DFT results

VNbO5 [Pmn21, #31]
functional: DFT-r2SCAN
electron effective mass: 1.55 m_e

cobalt monotelluride [Cmcm, #63]
functional: DFT-PBEsol
density: 9.269 g/cm³
mean distance to the nearest neighbour: 2.576 Å
lattice constant a: 3.850 Å
lattice constant b: 6.672 Å
lattice constant c: 5.204 Å
mean distance from the Co site to its 8 nearest neighbours: 2.583 Å
experiment: CoTe (B8, P63/mmc): density = 8.77 g/cm³

elemental phosphorus, two-dimensional crystal, both in-plane lattice constants changed by +0.8%
functional: DFT-PBE
mean distance to the nearest neighbour: 2.229 Å
height between the outermost atoms: 2.095 Å
shortest distance from P to its first shell of neighbours: 2.229 Å
longest distance from P to its first shell of neighbours: 2.260 Å

B1 potassium fluoride, +1% uniaxial deformation along [001]
functional: r²SCAN+D3(BJ)-ATM
remark: without LO-TO splitting
highest zone-center phonon: 203 cm-1
experiment: unstrained KF (Fm-3m): highest zone-centre phonon = 185.8 cm⁻¹